{"compound": "RhPSe", "space_group": "P2_13", "method": "r2SCAN", "lowest q = 0 optical phonon frequency ν_opt (minus sign if imaginary) [cm⁻¹]": 146.2, "average lattice thermal conductivity at 300 K [W/mK]": 33.54, "mean phonon thermal conductivity κph at 300 K, excluding phonon-isotope scattering [W/mK]": 35.03}
{"compound": "Ca3Ag2Si", "space_group": "P4/mmm", "method": "MACE-MPA-0 (machine-learned potential)", "isotropic shear modulus μ (Hill approximation) [GPa]": 18.78, "polycrystalline Young's modulus (Hill) [GPa]": 48.19, "C11 [GPa]": 51.13, "C12 [GPa]": 29.21, "C13 [GPa]": 29.65, "C33 [GPa]": 54.35}
{"compound": "Zr3NbN4", "space_group": "I4/mmm", "method": "HSE06", "calculated E_gap [eV]": 0.00}
{"compound": "LaTi2Si2C", "space_group": "P4/mmm", "method": "LDA", "E_f [eV/atom]": -0.82}
{"compound": "HfAg2", "space_group": "P4/nmm", "method": "optB88-vdW", "remark": "doubtful", "near-Fermi-level density of states (DOS, window half-width ≈ 0.2 eV) [states/eV per atom]": 0.273}
{"compound": "In5Ga2Sb7", "space_group": "I-4m2", "method": "PET-OMAD-S (machine-learned potential)", "E_f [eV/atom]": -0.08}
{"compound": "ZnMn3Te4", "space_group": "R3m", "method": "HSE06", "remark": "not the ground state", "average electron effective mass [m₀]": 0.13}
{"compound": "CdZn2S2Se", "space_group": "I-4m2", "method": "Stillinger-Weber (force field)", "volume per atom [Å³ per atom]": 22.6}
{"compound": "InSe", "space_group": "F-43m", "method": "HSE06+D3(BJ)", "calculated E_gap [eV]": 0.00, "experiment": "InSe (phase not stated): band gap = 1.27 eV (single crystal, n-type, long-wavelength photoresponse cut-off, photocurrent spectrum cut-off)"}
{"compound": "Zn2PS4", "space_group": "I-42m", "system": "lattice parameters set to Cu2PS4 values", "method": "PBEsol", "near-Fermi-level density of states (DOS, window half-width ≈ 0.2 eV) [states/eV per atom]": 0.399}
{"compound": "1T-HfS2", "space_group": "P-3m1", "method": "r2SCAN+rVV10", "volume per atom [Å³ per atom]": 22.2}
{"compound": "YCoGa5", "space_group": "P4/mmm", "method": "HSE06", "calculated E_gap [eV]": 0.00, "experiment": "band gap = 0 eV (a metal, no gap)"}
{"compound": "TiZnIn2", "space_group": "P4/mmm", "method": "PBEsol", "near-Fermi-level density of states (DOS, window half-width ≈ 0.2 eV) [states/eV per atom]": 0.338, "mean Fermi velocity ⟨vF⟩ [10⁵ m/s]": 5.825, "isotropic shear modulus μ (Hill approximation) [GPa]": 56.92, "polycrystalline Young's modulus (Hill) [GPa]": 142.6, "C11 [GPa]": 173.4, "C12 [GPa]": 56.20}
{"compound": "B2Cl3I3", "space_group": "P-6", "system": "at 0.5 GPa", "method": "HSE06+D3", "ΔV/V0 [%]": -10.88}
{"compound": "Cs2CaCd2Te4", "space_group": "C2/m", "method": "r2SCAN", "total (electronic + ionic) dielectric constant": 10.6}
{"compound": "BaSiF6", "space_group": "R-3m", "method": "PBEsol", "calculated E_gap [eV]": 7.67}